Computed values

Within EAM (force field), Ti2Pd3Pt3 in R-3m (1 + 1 superlattice) is found to have a V/N of 15.5 Å3/atom.
Within HSE12, HfZrNi2Si2Ge2 in Pm (2 + 2 superlattice) is found to have a V/N of 15.4 Å3/atom.
Experimentally, ZnAs2 (P21/c) has a volume of 23.29 Å³/atom (diffraction). Within OFR2, ZnAs2 in I4122 is found to have a V/N of 20.9 Å3/atom.
Within PET-OMat-S (machine-learned potential), TaIr2 in Cmmm is found to have a V/N of 15.5 Å3/atom.